First-principles data

Q: What does GGA-PBEsol give for Au1 In3 Sn4 (No. 12) (remark: doubtful: it relaxed to a cell whose proportions differ from the given one's by over 8%)?
A: The volume per atom is 27.2 A^3/atom.

Task: estimate the GGA-PBEsol result for Al3 Ga2 N1 P4 (No. 8) (-1.5% biaxial strain in the (100) plane).
Answer: volume per atom 17.6 A^3/atom

Q: What does PET-OMat-S (machine-learned potential) give for As3 B3 Ga1 Sb1 (No. 160)?
A: The volume per atom is 17.4 A^3/atom.

Task: estimate the rev-vdW-DF2 result for ordered W$_{0.5}$Mo$_{0.5}$SSe (No. 156).
Answer: volume per atom 19.2 A^3/atom

Task: estimate the LDA result for Fe1 Ru2 Si1 (No. 225).
Answer: volume per atom 12.1 A^3/atom

Task: estimate the GGA-PBEsol result for titanium monosilicide (TiSi) (No. 65) (+0.8% biaxial strain in the (010) plane).
Answer: volume per atom 14.2 A^3/atom

As measured, Pt1 Te1 (R-3m) has a volume of 22.65 Å³/atom (diffraction).
Task: estimate the LDA result for Pt1 Te1 (No. 166).
Answer: volume per atom 22.3 A^3/atom

Task: estimate the GFN1-xTB (tight binding) result for In2GaAlN4 (P3m1).
Answer: volume per atom 15.0 A^3/atom